| Compound | Symmetry | System | Functional | Remark | Result | measured |
|---|---|---|---|---|---|---|
| C₃GeSi₁₀ | R3m | - | SevenNet-l3i5 (machine-learned potential) | - | c44 52.02 GPa; ν_VRH 0.314; Vickers hardness H_V from an empirical formula 7.032 GPa; longitudinal sound speed in the polycrystalline material 7.721 km s⁻¹; aggregate shear-wave velocity V_S 4.019 km s⁻¹; Debye temperature derived from elastic moduli 531.1 K | - |
| Hg3Al2Se6 | R3 | - | MACE-MPA-0 (machine-learned potential) | - | c44 13.47 GPa; ν_VRH 0.293; longitudinal sound speed in the polycrystalline material 2.807 km s⁻¹; aggregate shear-wave velocity V_S 1.520 km s⁻¹; Debye temperature derived from elastic moduli 164.4 K | - |
| Al₄B₂As₅Sb | P3m1 | at the lattice parameters of Ga₄B₂As₅Sb | SevenNet-0 (machine-learned potential) | - | c44 21.88 GPa; ν_VRH 0.328; longitudinal sound speed in the polycrystalline material 5.022 km s⁻¹; aggregate shear-wave velocity V_S 2.539 km s⁻¹; Debye temperature derived from elastic moduli 308.8 K | - |
| Mn-Co-Ni compound Mn₅CoNi | R3m | - | MEAM (force field) | - | c44 39.33 GPa; ν_VRH 0.354; longitudinal sound speed in the polycrystalline material 5.301 km s⁻¹; aggregate shear-wave velocity V_S 2.517 km s⁻¹; Debye temperature derived from elastic moduli 368.0 K | - |
| Zn₂Ga₂S₂Se₃ | P3̄m1 | - | PET-MAD-S 1.6+D3(BJ) (machine-learned potential) | - | c44 12.62 GPa; ν_VRH 0.286 | - |
| V5Cu | P4/mmm | - | SevenNet-l3i5 (machine-learned potential) | - | c44 42.71 GPa; ν_VRH 0.363; longitudinal sound speed in the polycrystalline material 5.608 km s⁻¹; aggregate shear-wave velocity V_S 2.598 km s⁻¹; Debye temperature derived from elastic moduli 367.8 K | - |
| Sc-Ag-Zn compound ScAg₂Zn | Fm3̄m | - | DFT (r2SCAN) | - | c44 42.66 GPa; ν_VRH 0.393 | - |
| indium tin arsenide InSnAs | I4mm | - | PET-OMat-S (machine-learned potential) | - | c44 6.22 GPa; ν_VRH 0.354; longitudinal sound speed in the polycrystalline material 2.479 km s⁻¹; aggregate shear-wave velocity V_S 1.179 km s⁻¹; Debye temperature derived from elastic moduli 132.9 K | - |
| ordered Ba₀.₅Ca₀.₅Te | P4/mmm | at the lattice parameters of BaSrTe₂ | PET-OMAD-S (machine-learned potential) | - | c44 12.81 GPa; ν_VRH 0.230; longitudinal sound speed in the polycrystalline material 3.297 km s⁻¹; aggregate shear-wave velocity V_S 1.953 km s⁻¹; Debye temperature derived from elastic moduli 189.6 K | - |
| In₇PBi₄Sb₂ | R3m | - | SevenNet-l3i5 (machine-learned potential) | - | c44 10.80 GPa; ν_VRH 0.373; longitudinal sound speed in the polycrystalline material 2.967 km s⁻¹; aggregate shear-wave velocity V_S 1.336 km s⁻¹; Debye temperature derived from elastic moduli 134.2 K | - |
| ordered GeS₀.₅Se₀.₂₅Te₀.₂₅ | R3m | - | PET-OMat-S (machine-learned potential) | - | c44 25.51 GPa; ν_VRH 0.268; longitudinal sound speed in the polycrystalline material 3.467 km s⁻¹; aggregate shear-wave velocity V_S 1.951 km s⁻¹; Debye temperature derived from elastic moduli 225.3 K | - |
| AgSc2AsSe2 | I-4m2 | on the lattice of AgIn2AsSe2 | PET-OMat-S (machine-learned potential) | - | c44 9.70 GPa; ν_VRH 0.410; longitudinal sound speed in the polycrystalline material 3.628 km s⁻¹; aggregate shear-wave velocity V_S 1.414 km s⁻¹; Debye temperature derived from elastic moduli 154.9 K | - |
| NaPtO₆I | P312 | - | MACE-MPA-0 (machine-learned potential) | - | c44 15.41 GPa; ν_VRH 0.245; longitudinal sound speed in the polycrystalline material 3.752 km s⁻¹; aggregate shear-wave velocity V_S 2.181 km s⁻¹; Debye temperature derived from elastic moduli 299.4 K | - |
| ordered CdS₀.₅Se₀.₂₅Te₀.₂₅ | R3m | - | PET-OMat-S (machine-learned potential) | - | c44 28.82 GPa; ν_VRH 0.312; longitudinal sound speed in the polycrystalline material 3.846 km s⁻¹; aggregate shear-wave velocity V_S 2.009 km s⁻¹; Debye temperature derived from elastic moduli 233.8 K | - |
| V5MnNi4 | P4/mmm | - | DFT-PBEsol | - | c44 98.88 GPa; maximum site-projected spin moment 1.392 Bohr magnetons | - |
| Ca₃Ta₂O₃Se₄ | P6₃ | at the lattice parameters of Ca₃Ta₂O₃S₄ | SevenNet-l3i5 (machine-learned potential) | - | c44 30.20 GPa; ν_VRH 0.358; longitudinal sound speed in the polycrystalline material 4.121 km s⁻¹; aggregate shear-wave velocity V_S 1.936 km s⁻¹; Debye temperature derived from elastic moduli 243.6 K | - |
| TlAuSe | P4/nmm | - | rev-vdW-DF2 | - | c44 4.67 GPa; ν_VRH 0.404 | - |
| Sc₆C₃N₂ | R3̄m | - | MACE-MPA-0 (machine-learned potential) | - | c44 62.57 GPa; ν_VRH 0.313; longitudinal sound speed in the polycrystalline material 6.997 km s⁻¹; aggregate shear-wave velocity V_S 3.653 km s⁻¹; Debye temperature derived from elastic moduli 493.5 K | - |
| calcium lead telluride CaPbTe₂ | P4/mmm | - | vdW-DF-cx | doubtful: the differences between the cells may be largely numerical noise or rounding | c44 16.19 GPa | - |
| Rh-Sn compound RhSn₂ | Fm3̄m | - | DFT-PBEsol | - | c44 32.03 GPa; ν_VRH 0.365; longitudinal sound speed in the polycrystalline material 4.235 km s⁻¹; aggregate shear-wave velocity V_S 1.952 km s⁻¹; Debye temperature derived from elastic moduli 236.9 K | - |
| calcium tantalum nitride CaTaN₂ | I4₁/amd | - | PET-OMAD-S (machine-learned potential) | - | c44 74.20 GPa; ν_VRH 0.256; longitudinal sound speed in the polycrystalline material 6.472 km s⁻¹; aggregate shear-wave velocity V_S 3.706 km s⁻¹; Debye temperature derived from elastic moduli 540.8 K | - |
| ScInGaAlSe6 | R3 | - | SevenNet-0+D3(BJ) (machine-learned potential) | - | c44 7.92 GPa; ν_VRH 0.390; longitudinal sound speed in the polycrystalline material 3.151 km s⁻¹; aggregate shear-wave velocity V_S 1.339 km s⁻¹; Debye temperature derived from elastic moduli 158.6 K | - |
| Ni-In compound Ni₃In | I4/mmm | - | PET-OMat-S (machine-learned potential) | - | c44 80.41 GPa; ν_VRH 0.349; longitudinal sound speed in the polycrystalline material 4.928 km s⁻¹; aggregate shear-wave velocity V_S 2.376 km s⁻¹; Debye temperature derived from elastic moduli 338.4 K | Ni3In (P63/mmc): Debye temperature 297 K (single crystal, calorimetric, low-temperature specific heat) |
| Pt-Cd-Al compound Pt₆CdAl | P4/mmm | at the lattice parameters of Pt₆InAl | PET-OMat-S (machine-learned potential) | - | c44 73.22 GPa; ν_VRH 0.377; longitudinal sound speed in the polycrystalline material 3.858 km s⁻¹; aggregate shear-wave velocity V_S 1.715 km s⁻¹; Debye temperature derived from elastic moduli 229.5 K | - |